Simulation summary

1. monoclinic Lu2Ge2O7 in C2/m: vdW-DF2 (remark: doubtful: it includes the strain energy of another functional's geometry) enthalpy of formation -2.60 eV atom⁻¹
2. CuAlTe2 in Pm: HISS theoretical direct band gap 1.873 eV [expt.: CuAlTe2 (I-42d): band gap 2.06 eV]
3. tetragonal Y5Bi4Se in I4/m, (1 1 0)-oriented surface, 20.6 Å thick: DFT-LDA (remark: doubtful: it includes the strain energy of another functional's geometry) surface energy σ 1.01 J/m²
4. V2Ni13 in P-1: DFT (PBEsol) (remark: without LO-TO splitting) highest Γ-point phonon frequency 298 cm⁻¹
5. V2Ru, (0001) surface slab, ~13 Å thick ({111} of the parent cubic lattice), outermost V replaced by Cr: HSE06 hybrid DFT density of states within about 0.2 eV of the Fermi energy 0.437 states/eV per atom
6. orthorhombic Ga2AlN2P in Imm2, (1 0 0)-oriented surface, 8.5 Å thick: DFT (PBEsol) surface energy σ 1.05 J/m²
7. orthorhombic Pb2STe in Pmc21, bismuth on the lead site (6-fold site), 1 out of 16: DFT (PBEsol) ΔE_sub 0.81 eV
8. rhombohedral Co2PdNi2 in R-3m: EAM (force field) V/N 12.0 Å^3/atom
9. trigonal Zr5Si3N in P-31m, neutral nitrogen vacancy, supercell size: 54 atoms, reference: pure elements: PET-MAD-S 1.6 (machine-learned potential) formation energy 3.39 eV
10. orthorhombic MgNiSi in Pnma, (0 1 0)-oriented surface, 4.0 Å thick: HSE06 hybrid DFT theoretical bandgap energy 0.00 eV
11. orthorhombic Rb2AgTaS4 in Fddd, (0 1 0)-oriented surface, 10.1 Å thick: DFT (PBEsol) surface energy σ 0.24 J/m²
12. tetragonal SrLaNiO4 in I4mm, cobalt on the nickel site, 1 out of 5: HSE06 hybrid DFT total magnetic moment per cell 4 μB, maximum site-projected spin moment 1.181 μB
13. monoclinic SrZnC2N4 in P21/m: r2SCAN meta-GGA cell parameter a 3.601 Å, unit-cell edge length b 6.366 Å, unit cell dimension c 10.14 Å
14. Cd4FeOTeSe3 in P1: DFT (PBEsol) density of states within about 0.4 eV of the Fermi energy 0.322 states/eV per atom, near-EF spin polarization -91.05 %, maximum site-projected spin moment 3.177 μB, mixing energy relative to Cd4FeOSe4 and Cd4FeOTe4 in the I-4 structure 3.918 meV/atom
15. trigonal In4Ga2As3Sb3 in P3m1, cadmium on the indium site (site 4 of 4), 1 out of 12: r2SCAN meta-GGA cell parameter a 4.365 Å, unit cell dimension c 21.63 Å, average distance from the dopant site to its 4 nearest neighbors 2.690 Å, ΔV_atom/V_atom -0.479 %
16. trigonal TaNb2Fe8Al in P3m1, cobalt on the iron site (site 2 of 4), 1 out of 24: DFT (PBEsol) (remark: doubtful) ΔE_sub -0.03 eV
17. Ti3NbGe8 in C222, Zr substituting for Ti (site 2 of 2), 1 in 6: HSE06 hybrid DFT density of states within about 0.4 eV of the Fermi energy 0.246 states/eV per atom
18. monoclinic Ti16Cu2Ag9 in C2/m, distant pair: MACE-MPA-0 (machine-learned potential) energy change ΔE on forming the pair from isolated defects -0.038 eV
19. TaRh6Pt5 in Cmmm, Ag substituting for Pt (site 2 of 3), 1 in 15: r2SCAN meta-GGA density of states within about 0.4 eV of the Fermi energy 1.082 states/eV per atom
20. trigonal Ba3CaIr2O9 in P-3m1, neutral interstitial nitrogen atom, 30-atom supercell: HSE06 hybrid DFT near-EF spin polarization -98.88 %, total magnetic moment per cell 7 μB, maximum site-projected spin moment 1.100 μB
21. tetragonal Ag2HgI4 in P-42m, aluminum on the mercury site, 1 out of 4: r²SCAN+SOC (remark: doubtful: it includes the strain energy of another functional's geometry) ΔE_sub -0.15 eV
22. hexagonal HfZrCSb in P63mc, neutral hafnium vacancy, 32-atom supercell: DFT (PBEsol) density of states within about 0.4 eV of the Fermi energy 0.446 states/eV per atom
23. BaSrCdAs2 in Cmc21: DFT (PBEsol) hole conductivity effective mass (directional harmonic mean) 0.233 mₑ, shear modulus (VRH average) 25.36 GPa, polycrystalline Young's modulus (Hill) 63.22 GPa, Poisson's ratio (Voigt–Reuss–Hill average) 0.247, polycrystalline P-wave velocity 3.703 km/s
24. trigonal Pt2AuSn6 in P-31m, (10-10)-oriented surface, 17.3 Å thick: OFR2 work function Φ 4.27 eV
25. tetragonal MnS in I-4m2: HSE12 theoretical width of the largest electronic gap close to EF 4.033 eV, theoretical gap between the highest occupied and lowest unoccupied levels 4.033 eV, maximum site-projected spin moment 4.487 μB [expt.: MnS (α, Fm-3m): ordered moment 5 μB (for Mn, 4.2 K)]
26. monoclinic Ti3SnO8 in P2, phosphorus on the oxygen site (site 2 of 4), 1 out of 16: r2SCAN meta-GGA cell parameter a 4.567 Å, unit-cell edge length b 5.816 Å, unit cell dimension c 5.123 Å, average distance from the dopant site to its 3 nearest neighbors 2.161 Å, ΔV_atom/V_atom 6.212 %
27. trigonal Ba3Sc2WO9 in P-3m1: DD-RSH-CAM theoretical width of the largest electronic gap close to EF 4.946 eV, theoretical gap between the highest occupied and lowest unoccupied levels 4.946 eV
28. rhombohedral Cd3Zn4Se7 in R3, indium on the cadmium site, 1 out of 6: SevenNet-l3i5 (machine-learned potential) ΔE_sub 0.07 eV
29. In6HgTe4 in P-1: MACE-MPA-0 (machine-learned potential) softest optical mode frequency at q = 0 (negative if unstable) 14.67 cm⁻¹
30. NaAlSe2 in I-42d, neutral Se vacancy, 32-atom cell, from the pure elements: r2SCAN meta-GGA formation energy 3.31 eV
31. rhombohedral In3Se2 in R-3m, phosphorus on the selenium site, 1 out of 14: PBEsol+D3(BJ) density of states within about 0.4 eV of the Fermi energy 0.309 states/eV per atom
32. monoclinic Fe2Co2Al7 in C2/m: HSE03 theoretical bandgap energy 0.00 eV